Crystal  Space group  Case  Functional  Volume [Å³/atom]  measured
PuCmFe4  F-43m  -  DFT-r2SCAN  16.5  -
Bi4As2Te3  #164  -  r2SCAN+D4  31.9  -
Li2CaNiO3  #160  -  DFT-r2SCAN  9.8  -
Ge2Sb4Se3  #164  -  r2SCAN+D4  28.4  -
TiWC2  #166  -  DFT-r2SCAN  10.2  -
ScFe4Si2  #58  ISPIN = 1  DFT-r2SCAN  12.2  -
Cu4WO5  #102  -  DFT-r2SCAN  13.0  -
NiAs2S4  #12  -  r2SCAN+rVV10  20.9  -
Ca2SnS4  I-4  -  r2SCAN+rVV10  30.1  -
CoPdGe  #189  -  DFT-r2SCAN  13.7  -
Cu6Co2Al5Se12  P-4m2  -  DFT-PBEsol  20.2  -
In5AlO4  R-3m  -  DFT-r2SCAN  16.1  -
Mn5OsIrGa  #25  -  DFT-r2SCAN  13.9  -
YMg2O2(PO4)  #36  -  r2SCAN+rVV10  11.4  -
RbPO3  #71  -  DFT-r2SCAN  18.8  RbPO3 (P21/c): volume = 16.50 Å³/atom (diffraction)
Ni2Al2Si  #156  -  DFT-r2SCAN  12.9  -
α-BiFeO3  -  -  r2SCAN+U  12.5  volume = 12.47 Å³/atom (295 K, diffraction)
Co3Rh4Pt  #123  -  DFT-r2SCAN  13.2  -
Fe3RhAl4  #139  -  DFT-r2SCAN  12.7  -
Ta5N3  #150  -  DFT-r2SCAN  12.7  -
MgCN2  #166  -  DFT-r2SCAN  10.9  -
BeB2O4  #33  -  DFT-r2SCAN  7.0  -
Ti2Mo3Al5  Pmmm  -  DFT-r2SCAN  15.3  -
Ti2NbAl2  #71  -  DFT-r2SCAN  16.6  -
NiRuTe4  #2  -  DFT-r2SCAN  24.8  -
Mn3IrBe  #99  -  DFT-r2SCAN  13.2  -
LiInSe2  #166  -  DFT-HSE06  21.5  -
Ga3SbSe3  #160  -  r2SCAN+rVV10  25.5  -
GeSb4Te4  #164  -  r2SCAN+D4  31.8  -
Nd2NiMnO6  #12  -  r2SCAN+U  11.3  -
BiMnF6  #2  -  r2SCAN+U+rVV10  13.0  -
IrP2O5  #150  -  r2SCAN+rVV10  13.3  -